First-principles data

crystal & space group & experiment & method & mean atomic volume [Å³ per atom] \\
\hline
dicesium cerium hexachloride & Fm$\bar{3}$m & Cs2CeCl6 (P-3m1): volume 32.48 Å³/atom (diffraction) & PBE & 36.8 \\